With DFT-HSE06, we obtain for CrTiAs2 in P-3m1 a net moment of 0.00 μB per atom.
With DFT-r2SCAN, we obtain for CrRh4 in I4/m (+1% uniaxial strain along [100]) a net moment of 0.34 μB per atom.
Calculations on Co4Si in I4/m with DFT-HSE06 yield a net moment of 1.39 μB per atom.
Calculations on rhombohedral FeF3 in R-3c with DFT-HSE06 (remark: not the ground state) yield a net moment of 1.25 μB per atom.
Calculations on CaCuF6 in R-3 (+1.6% biaxial strain in the (0001) plane) with r2SCAN+D3(BJ)-ATM yield a net moment of 0.12 μB per atom.
As measured, unstrained Fe2CoGe (F-43m) has a saturation moment per atom of 1.35 μB (polycrystal, 5 K, SQUID magnetometry at 5 T). With DFT-HSE06, we obtain for Fe2CoGe in P4/mmm (+1% biaxial strain in the (100) plane, other dimensions held) a net moment of 2.01 μB per atom.
With r2SCAN+SOC, we obtain for VPd2Pt in P4/mmm a net moment of 0.35 μB per atom.
Calculations on Ni2Co3Pd in P-6m2 (-0.5% biaxial strain in the (11-20) plane) with r2SCAN+rVV10 yield a net moment of 1.25 μB per atom.
Calculations on Ag2MnPbTe4 in I-42m with DFT-PBEsol yield a net moment of 0.43 μB per atom.
With N12-SX, we obtain for SrMoF6 in P312 (+1.6% biaxial strain in the (11-20) plane, other dimensions held) a net moment of 0.25 μB per atom.
When TiCo2Al (Fm-3m) is measured, the saturation moment per atom is 0.175 μB (L2_1). Calculations on Heusler TiCo2Al in Fm-3m with WC yield a net moment of 0.24 μB per atom.
With DFT-r2SCAN, we obtain for Mn2FeAl3 in P4/mmm (remark: doubtful: it relaxed to a cell whose proportions differ from the given one's by over 8%) a net moment of 1.09 μB per atom.
Calculations on Sr3CoO6 in C2/m with DFT-HSE06 yield a net moment of 0.30 μB per atom.
Calculations on Cd5Mn3Se4Te4 in R3m (on the lattice of Cd5Zn3Se4Te4) with DFT-HSE06 yield a net moment of 0.94 μB per atom.
With DFT-PBEsol, we obtain for D022 VPd3 (+2% biaxial strain in the (001) plane) a net moment of 0.09 μB per atom.
Calculations on TaRhNiMn in I-4m2 with MN15-L yield a net moment of 0.00 μB per atom.